Computed values

Q: What does r2SCAN+U+rVV10 give for NiO2 (nickel dioxide) (R-3m)?
A: The average second-order on-site IFC of Ni atoms is 613 N/m and the average second-order on-site IFC of O atoms is 285 N/m.

Task: estimate the r2SCAN and r2SCAN+rVV10 result for K1 La1 Se4 Si1 (P21).
Answer: ε∞ 5.05, ε_ion 5.51, n 2.25, birefringence Δn 0.289, R (below Eg) 0.148 and electronic polarizability 27.6 Å³ per formula unit

Task: estimate the r2SCAN result for Co1 Pd2 Te2 (Ibam).
Answer: distance between the nearest cobalt and tellurium atoms 2.47 Å and distance between the nearest palladium and tellurium atoms 2.65 Å

Task: estimate the r2SCAN result for Rh4 Zr3 (R-3).
Answer: u_rms,∥c(Zr, 298 K) 0.101 Å, √⟨u_⊥c²⟩ of Zr at 298 K 0.087 Å, u_rms,∥c(Rh, 298 K) 0.101 Å and √⟨u_⊥c²⟩ of Rh at 298 K 0.097 Å

Task: estimate the r2SCAN result for HfB12 (hafnium dodecaboride) (Fm-3m) (remark: without LO-TO splitting).
Answer: ω_max(Γ) 1112 1/cm

Task: estimate the r2SCAN result for γ-barium pentafluoroaluminate (P21).
Answer: stiffness coefficient c44 30.1 GPa, stiffness coefficient c55 26.7 GPa, stiffness coefficient c66 24.0 GPa, stiffness coefficient c15 0.3 GPa, stiffness coefficient c25 -1.2 GPa and stiffness coefficient c35 1.3 GPa

Task: estimate the HSE06 result for Co1 N3 Sr3 (P63/m).
Answer: ε∞ 6.52, n 2.55, birefringence Δn 0.595, R (below Eg) 0.191 and electronic polarizability 20.5 Å³ per formula unit

Q: What does r2SCAN + spin-orbit coupling give for n-type carriers in Cu2 Se2 Si1 Te2 Zn1 (Fmm2) (remark: The undoped crystal's own electrons and holes change the coefficient by 10 μV/K or more up to 10¹⁸ per cm³ at 600 K and up to 10¹⁹ at 900 K, and the second set's often at heavier doping and lower temperature too. Those values hang on the gap, and on giving electrons and holes the same relaxation time. r2SCAN usually makes a gap too narrow. HSE06 gives these bands a gap of 0.85 eV)?
A: The thermopower at 900 K for a doping level of 1e+18 cm⁻³ is -94 μV K⁻¹, the thermopower at 900 K for a doping level of 1e+19 cm⁻³ is -194 μV K⁻¹ and the thermopower at 900 K for a doping level of 1e+20 cm⁻³ is -143 μV K⁻¹.

Task: estimate the r2SCAN result for L12 NbRu3.
Answer: Drude plasma frequency 8.1 eV, ⟨v_F²⟩^(1/2) 0.61 ×10⁶ m/s, electron–phonon coupling-weighted log-average phonon energy ħω_log 17 meV, α²F(ω)/ω-weighted RMS phonon energy 18 meV, λ⟨ω²⟩ 270 meV² and phonon energy at which the cumulative electron-phonon coupling λ(ω) reaches half its total 17 meV

Q: What does HSE06 + spin-orbit coupling give for n-type carriers in O9 Rh1 V3 (C2/c)?
A: The thermopower at room temperature for a doping level of 1e+18 cm⁻³ is -524 μV K⁻¹, the thermopower at room temperature for a doping level of 1e+19 cm⁻³ is -329 μV K⁻¹, the thermopower at room temperature for a doping level of 1e+20 cm⁻³ is -155 μV K⁻¹ and the thermopower at room temperature for a doping level of 1e+21 cm⁻³ is -71 μV K⁻¹.

Q: What does r2SCAN give for Ca3 Ga2 N4 (C2/m)?
A: The strongest infrared line wavenumber is 300 1/cm, the integrated IR intensity (strongest peak) is 2524 km/mol, the total infrared intensity is 9027 km/mol and the maximum polar LO phonon wavenumber is 706 1/cm.

Task: estimate the r2SCAN result for Ba2SrRuO6 (I4/m).
Answer: mean atomic volume 15.5 A^3/atom

Task: estimate the r2SCAN result for Mg1 S1 Se1 Zn1 (P3m1).
Answer: u_rms,∥c(S, 298 K) 0.099 Å and √⟨u_⊥c²⟩ of S at 298 K 0.098 Å

Task: estimate the r2SCAN+rVV10 result for vacancy-ordered double perovskite cesium zirconium chloride (at 300 K).
Answer: median MFP of heat-carrying phonons 10 nm, median group velocity of heat-carrying phonons 1.5 km s⁻¹ and median lifetime of heat-carrying phonons 5.5 ps

Q: What does r2SCAN+rVV10 give for F3 Ga1 H3 N1 (Aem2) (remark: has imaginary modes; without LO-TO splitting)?
A: The ω_max(Γ) is 3458 1/cm.

Q: What does r2SCAN give for Ag1 Hf2 O8 Te1 (Cmmm) (at 600 K)?
A: The phonon frequency below which 50% of the heat is carried for a grain size of 100 nm is 95 1/cm and the phonon frequency below which 90% of the heat is carried for a grain size of 100 nm is 289 1/cm.

Q: What does r2SCAN give for gordonite (MgAl2(PO4)2(OH)2·8H2O)?
A: The maximum polar LO phonon wavenumber is 3750 1/cm.

Task: estimate the r2SCAN+rVV10 result for cinnabar-type mercury selenide.
Answer: mean atomic volume 26.1 A^3/atom
In the lab, HgSe (F-43m) shows a volume of 27.98 Å³/atom (diffraction).

Task: estimate the HSE06 + spin-orbit coupling result for electrons in Cr2ZrO8 (P-3m1).
Answer: peak thermoelectric power factor per relaxation time at room temperature 13 ×10¹⁰ W/(m K² s), peak thermoelectric power factor per relaxation time at 600 K 34 ×10¹⁰ W/(m K² s) and peak thermoelectric power factor per relaxation time at 900 K 51 ×10¹⁰ W/(m K² s)

Q: What does HSE06 give for lead-tin yellow type I (Pb2SnO4) (P42/mbc)?
A: The ε∞ is 4.61, the n is 2.15, the birefringence Δn is 0.018, the R (below Eg) is 0.133 and the electronic polarizability is 16.1 Å³ per formula unit.
Experiment gives it a refractive index of 2.29 (lead-tin yellow type I, at 589 nm).

Task: estimate the r2SCAN+U result for Ge1 Hf1 Ni2 O6 (R3) (at 600 K).
Answer: phononic part of the thermal conductivity 5.3 W/m·K, monoisotopic lattice thermal conductivity 5.4 W/m·K, phonon thermal conductivity κph in grains of size 100 nm 3.6 W/m·K, lattice thermal diffusivity αL 1.4 mm²/s, isochoric volumetric heat capacity 3.71 MJ/(m³ K) and specific-heat-weighted anharmonic phonon linewidth in percent of frequency 3.6

Q: What does r2SCAN+rVV10 and r2SCAN give for Ga2TeSeS (Cc) (remark: signs depend on the cell's orientation)?
A: The piezoelectric strain tensor component d11 is 3.5 pC/N, the piezoelectric strain tensor component d12 is 1.0 pC/N, the piezoelectric strain tensor component d13 is -1.0 pC/N, the piezoelectric strain tensor component d15 is 5.2 pC/N, the piezoelectric strain tensor component d24 is 6.2 pC/N and the piezoelectric strain tensor component d26 is 3.9 pC/N.

Task: estimate the r2SCAN result for alpha-YSF (P4/nmm).
Answer: maximum polar LO phonon wavenumber 436 1/cm

Task: estimate the PBEsol + spin-orbit coupling result for La1 Pd1 Tl1 (P-62m).
Answer: ρa(300 K) 100 μΩ cm and c-axis resistivity at room temperature 56 μΩ cm

Task: estimate the HSE06 + spin-orbit coupling result for holes in the valence band of Cd2 Hg2 Se5 Zn1 (I-4m2).
Answer: thermopower at 600 K for a doping level of 1e+18 cm⁻³ 578 μV K⁻¹, thermopower at 600 K for a doping level of 1e+19 cm⁻³ 385 μV K⁻¹, thermopower at 600 K for a doping level of 1e+20 cm⁻³ 206 μV K⁻¹ and thermopower at 600 K for a doping level of 1e+21 cm⁻³ 75 μV K⁻¹

Q: What does r2SCAN + spin-orbit coupling give for Ag2 In2 Se3 Te1 (C2) (remark: The undoped crystal's own electrons and holes change the coefficient by 10 μV/K or more up to 10¹⁸ per cm³ at 600 K and up to 10¹⁹ at 900 K, and the second set's often at heavier doping and lower temperature too. Those values, of which some even have their sign reversed, hang on the gap, and on giving electrons and holes the same relaxation time. r2SCAN usually makes a gap too narrow. HSE06 gives these bands a gap of 0.85 eV)?
A: The intrinsic thermopower along the third most conductive direction at room temperature is -531 μV K⁻¹, the intrinsic thermopower along the third most conductive direction at 600 K is -269 μV K⁻¹ and the intrinsic thermopower along the third most conductive direction at 900 K is -186 μV K⁻¹.

Task: estimate the r2SCAN result for K1 La2 Nb1 O6 (C2/m).
Answer: mean atomic volume 15.8 A^3/atom

Q: What does r2SCAN give for luberoite (Pt5Se4) (at 300 K)?
A: The median group velocity of heat-carrying phonons along the direction of highest thermal conductivity is 1.7 km s⁻¹ and the median lifetime of heat-carrying phonons along the direction of highest thermal conductivity is 35 ps.

Q: What does r2SCAN+U and HSE06 give for Be3 Mn4 O12 Se1 Si3 (P-43n) (remark: signs depend on the cell's orientation)?
A: The piezoelectric strain tensor component d14 is 3.5 pC/N.

Q: What does r2SCAN + spin-orbit coupling give for Cu2 Hg1 S2 Se2 Si1 (C2) (remark: The undoped crystal's own electrons and holes change the coefficient by 10 μV/K or more up to 10¹⁸ per cm³ at 600 K and up to 10¹⁹ at 900 K, and the second set's often at heavier doping and lower temperature too. Those values, of which some even have their sign reversed, hang on the gap, and on giving electrons and holes the same relaxation time. r2SCAN usually makes a gap too narrow. HSE06 gives these bands a gap of 1.19 eV)?
A: The undoped Seebeck coefficient α at room temperature (scattering rate ∝ DOS) is -726 μV K⁻¹, the undoped Seebeck coefficient α at 600 K (scattering rate ∝ DOS) is -346 μV K⁻¹ and the undoped Seebeck coefficient α at 900 K (scattering rate ∝ DOS) is -216 μV K⁻¹.

Task: estimate the r2SCAN+U result for Ca3FeRhO6 (R-3c) (remark: without LO-TO splitting).
Answer: ω_max(Γ) 660 1/cm

Task: estimate the r2SCAN result for Ca2PN3 (Cmce).
Answer: ε∞ 4.77, ε_ion 10.6, n 2.18, birefringence Δn 0.058, R (below Eg) 0.138 and electronic polarizability 10.0 Å³ per formula unit